Calculations on MoFe2B4 [Immm] with DFT (PBE) yield a volume of 8.3 Å³ per atom. As measured, it has a volume of 8.47 Å³/atom (diffraction).

With DFT (PBE), we obtain for hexagonal Si3 Ti5 [P6_3/mcm, #193] a volume of 15.5 Å³ per atom. When it is measured, the volume is 15.57 Å³/atom (diffraction).

Calculations on cubic Lu1 Mg1 Rh1 Sn1 [F-43m, #216] with r2SCAN meta-GGA yield a volume of 18.7 Å³ per atom.

With r2SCAN+rVV10, we obtain for rhombohedral S3 Ta1 Tl1 [R-3, #148] a volume of 25.6 Å³ per atom. In the lab, S3 Ta1 Tl1 (Pnma) shows a volume of 22.97 Å³/atom (diffraction).

With r2SCAN meta-GGA, we obtain for monoclinic Bi2 Cu1 O4 [P2_1/c, #14] a volume of 14.8 Å³ per atom. In the lab, Bi2 Cu1 O4 (P4/ncc) shows a volume of 15.03 Å³/atom (290 K, diffraction).

With r2SCAN meta-GGA, we obtain for Sc2Pt [Pnma] a volume of 20.4 Å³ per atom. In the lab, it shows a volume of 20.24 Å³/atom (diffraction).

Calculations on cubic Cu4 In1 Sc1 [F-43m, #216] with r2SCAN meta-GGA yield a volume of 14.4 Å³ per atom.

Calculations on monoclinic Co1 Pd2 Se4 [C2/m, #12] with r2SCAN meta-GGA yield a volume of 18.3 Å³ per atom.